Calculated properties

Measurements on unstrained Cs2PtI6 (Fm-3m) find an optical gap of 1.3 eV (powder, UV-vis-NIR with integrating sphere). With HSE06@PBE, we obtain for vacancy-ordered double perovskite Cs2PtI6 ((001) plane strained biaxially by -1.2%) a computed band gap of 1.2 eV.
In experiments on YBi (Fm-3m), the band gap is 0 eV (metallic, no gap). With r2SCAN+SOC, we obtain for rock-salt YBi [Fm-3m] a computed band gap of 0.0 eV.
With PBEsol, we obtain for Fe2GaP [P21] ((001) plane strained biaxially by +4.5%) a lattice constant a of 4.707 Å, a lattice constant b of 4.691 Å, a lattice constant c of 4.349 Å, a density of 7.360 g/cm³, a mean distance to the nearest neighbour of 2.245 Å and a shortest distance from Ga to its first shell of neighbours of 2.389 Å.
Calculations on Au2PtSnO4 [P-3m1] with PBE (remark: doubtful) yield a mean distance to the nearest neighbour of 2.103 Å, a lattice constant a of 3.431 Å and a lattice constant c of 12.16 Å.
With PBE+D3(BJ), we obtain for SbTaBi2Cl2 [P-6m2] a density of 9.152 g/cm³, a mean distance to the nearest neighbour of 2.961 Å, a lattice constant a of 3.336 Å, a lattice constant c of 14.90 Å and a mean distance from the Bi site to its 3 nearest neighbours of 3.039 Å.
With rev-vdW-DF2, we obtain for GaBN2 [P-62m] (at 2 GPa) a hole mass (harmonic mean over directions) of 1.142 m_e.
Calculations on HfCl4 [P2/c] with vdW-DF-cx yield a computed band gap of 3.8 eV.
Calculations on FeV2C2 [Pnnm] with PBE yield a volume of 9 Å³ per atom.
With PBEsol, we obtain for Fe7Co [Immm] (+1% biaxial strain in the (001) plane) a volume of 11 Å³ per atom.
Calculations on In2SiGeO7 [Cm] (uniaxial [001] strain of -0.8%) with PBEsol yield a longest distance from O to its first shell of neighbours of 1.759 Å and a mean transverse strain of 0.282 %.
Calculations on Cd3Mg4O7 [Imm2] (uniaxial [010] strain of +1%) with r2SCAN yield a lattice constant a of 3.348 Å, a lattice constant b of 23.82 Å, a lattice constant c of 4.786 Å, a density of 4.755 g/cm³, a mean distance to the nearest neighbour of 2.022 Å and a shortest distance from Cd to its first shell of neighbours of 2.195 Å.
Calculations on Fe2Co [Fmmm] with PBEsol yield a longest distance from Co to its first shell of neighbours of 2.425 Å.
With PBEsol, we obtain for BaSrZr2O6 [Pmm2] (uniaxial [100] strain of -3%) a lattice constant a of 4.031 Å, a lattice constant b of 8.346 Å, a lattice constant c of 4.224 Å, a density of 5.882 g/cm³, a mean distance to the nearest neighbour of 2.181 Å and a shortest distance from Sr to its first shell of neighbours of 2.661 Å.
With LAK, we obtain for Cs2Cu2Cl3I3 [Cm] a density of states within about 0.2 eV of the Fermi level of 0.273 states/eV per atom, a spin polarisation near the Fermi level of -35.56 % and a largest spin moment on one atom of 0.475 μB.
Calculations on Cs4Ge3S3 [Fmm2] (at 1.5 GPa) with PBEsol yield a volume of 33 Å³ per atom.
With vdW-DF-cx, we obtain for HfSnS4 [P-3m1] (-1.2% biaxial strain in the (0001) plane) a volume of 22 Å³ per atom.
Calculations on Pd2Ni2GeSi3 [Pm] with PET-OMat-S (machine-learned potential) yield a volume of 14 Å³ per atom.
Calculations on ZrNbW2N4 [Pmm2] (-0.5% biaxial strain in the (001) plane) with PET-OMat-S (machine-learned potential) yield a volume of 11 Å³ per atom.
Calculations on Ge5Si3 [P3m1] (at 2 GPa) with Tersoff (force field) yield a volume of 21 Å³ per atom.
With GFN1-xTB (tight binding), we obtain for Mo3WSe8 [Pmm2] ((010) plane strained biaxially by -0.75%) a volume of 19 Å³ per atom.
Calculations on CdZrO3 [R3c] ((10-10) plane strained biaxially by +0.5%) with AM05 yield an electron effective mass of 0.41 electron masses.
Calculations on Bi5Sb3 [R3m] with LDA yield an elastic constant C44 of 24.18 GPa, a Poisson's ratio (Hill average) of 0.286, a longitudinal speed of sound in a polycrystal of 2.865 km/s, a transverse speed of sound in a polycrystal of 1.569 km/s and an elastic Debye temperature of 163.8 K.
With LDA (VWN), we obtain for NiAs-type MoN ((0001) plane strained biaxially by +1.5%) a density of states within about 0.2 eV of the Fermi level of 0.491 states/eV per atom and a mean Fermi velocity of 6.707 10⁵ m/s.
With PBEsol, we obtain for HfRhGe [P-62m] a volume of 16 Å³ per atom.